Computed values

With r²SCAN, we obtain for Ti2CoAl2 (P-1) a computed E_gap of 0.00 eV.

Calculations on Y4AsP2Se (P2/m, #10) with HSE yield a computed E_gap of 0.00 eV.

With revTPSS, we obtain for SiGe4C (Cm, #8) (remark: doubtful: it includes the strain energy of another functional's geometry) a mixing energy relative to Si5C and Ge5C in the Imm2 structure of 44.12 meV per atom.

Calculations on GaAlNP (P3m1, #156) (+4.5% uniaxial strain parallel to [0001]) with r²SCAN yield a lowest ω_opt(Γ) (< 0 if imaginary) of 130.9 cm⁻¹.

Calculations on SrYCuSe3 (Cmcm, #63) with r²SCAN yield a volume per atom of 24.5 Å3/atom.

Calculations on LuGe2NbO8 (I-4, #82) with r²SCAN yield a ΔHf of -2.56 eV atom⁻¹.

Calculations on BaCaAg2As2 (P-3m1) (+2% biaxial strain in the (11-20) plane, other dimensions held) with r²SCAN yield a mean nearest-neighbour distance of 2.882 angstrom, a shortest Ag–neighbor distance in the first coordination shell of 2.652 angstrom and a longest Ag bond length in the first coordination shell of 2.669 angstrom.

Calculations on rock-salt TaO with DFT-LDA yield an electronic DOS in a window of about ±0.4 eV centered on the Fermi energy of 0.668 states/eV per atom.

With GFN1-xTB (tight binding), we obtain for 2H-NbS2 (remark: doubtful: it relaxed to a cell whose proportions differ from the given one's by over 8%; without LO-TO splitting) a highest phonon wavenumber at q = 0 (without LO–TO splitting) of 354 cm⁻¹. Measurements on NbS2 (3-layer polytype, R3m) find a highest zone-centre phonon of 450 cm⁻¹ (Raman spectroscopy).

With r²SCAN, we obtain for KSnS3 (P-1) (-4.5% biaxial strain in the (001) plane) a cell length a of 6.341 angstrom, a b-axis length of 6.398 angstrom, a unit-cell parameter c of 7.815 angstrom, a D_calc of 3.163 g/cm3, a mean nearest-neighbour distance of 2.523 angstrom and a shortest S–neighbor distance in the first coordination shell of 2.089 angstrom.

With Stillinger-Weber (force field), we obtain for ZnSe (R3m, #160) ((0001)-plane biaxial strain: +2%) a lowest ω_opt(Γ) (< 0 if imaginary) of 49.89 cm⁻¹.

With DD-r2SCANH, we obtain for ordered Ge0.25Si0.75O2 (C2/m, #12) a computed smallest valence-to-conduction band gap at the same k-point of 7.672 eV.

Calculations on Na2BiIO6 (Fm-3m, #225) with TASK yield a hole effective mass (harmonic mean over directions) of 0.552 m_e.

With HSE, we obtain for Ti3MoRu2 (P4/mmm, #123) a B0 of 223 GPa.

Calculations on Zr3S2Se3Te (P3m1, #156) with LDA (VWN) yield an electronic DOS in a window of about ±0.2 eV centered on the Fermi energy of 0.202 states/eV per atom.

Calculations on Li2ThSnSe4 (P2/m, #10) ((001)-plane biaxial strain: -1%) with DD-r2SCANH yield a computed E_gap of 1.53 eV.

Calculations on MgHgC4N4S4 (I-4, #82) with r2SCAN+rVV10+SOC (remark: doubtful: it relaxed to a cell whose proportions differ from the given one's by over 8%) yield a ΔHf of -0.12 eV atom⁻¹.

With AM05, we obtain for La4Se3O4 (Amm2) (-2.4% biaxial strain in the (010) plane) (remark: doubtful) an energy difference ΔE with respect to the unstrained lattice of 11.65 meV per atom.

With GGA-PBEsol, we obtain for Cu2HgBrCl2I (P1) (+1.6% biaxial strain in the (001) plane, other dimensions held) (remark: without LO-TO splitting) a highest phonon wavenumber at q = 0 (without LO–TO splitting) of 241 cm⁻¹.

With r²SCAN, we obtain for Zr6Al3CN2 (C2/m, #12) a volume per atom of 16.7 Å3/atom.

Calculations on CuPt-ordered In0.5Ga0.5P (R3m, #160) ((10-10)-plane biaxial strain: +1%) with r²SCAN yield a volume per atom of 23.3 Å3/atom.

With HSE, we obtain for FeAl (Imma, #74) (remark: doubtful: it relaxed to a cell whose proportions differ from the given one's by over 8%) a lowest ω_opt(Γ) (< 0 if imaginary) of 165.9 cm⁻¹.

Calculations on NiCu3 (Pmmm, #47) with GGA-PBEsol yield a ρ(300 K) of 2.8 micro-ohm cm. When Cu0.75Ni0.25 (alloy, Fm-3m) is measured, the resistivity is 30.6 μΩ cm (polycrystal, 293 K, annealed, nominal composition).

With r2SCAN+D3(BJ), we obtain for AlGa3Se4F4 (P3m1, #156) a hole effective mass (harmonic mean over directions) of 0.469 m_e, a Hill shear modulus of 18.65 GPa, a VRH Young's modulus of 47.00 GPa, a C11 of 90.22 GPa and a C12 of 28.91 GPa.

Calculations on ordered CaSe0.25Te0.75 (R3m, #160) with HSE yield a lowest ω_opt(Γ) (< 0 if imaginary) of 17.72 cm⁻¹.

With rev-vdW-DF2, we obtain for SnZnS2 (R3m, #160) a me* of 0.47 m_e.

With PET-OMAD-S (machine-learned potential), we obtain for Ga2AlP2N (Cm) a ΔHf of -0.46 eV atom⁻¹.

With HSE, we obtain for Zr2WSi6 (C222, #21) a B0 of 169 GPa.

Calculations on Ag2Zn2In2TeSe5 (P1, #1) with GGA-PBEsol yield a volume per atom of 26.5 Å3/atom.

Calculations on Ti4PtLi (P4/mmm, #123) with GGA-PBEsol yield an electronic DOS in a window of about ±0.2 eV centered on the Fermi energy of 0.557 states/eV per atom.

Calculations on BaMgSe2 (Cmcm, #63) with PET-OMat-S (machine-learned potential) yield a lowest ω_opt(Γ) (< 0 if imaginary) of -37.61 cm⁻¹.

Calculations on La3YO (Pm-3m, #221) (under 1.5 GPa) with r²SCAN yield a volume per atom of 27.3 Å3/atom.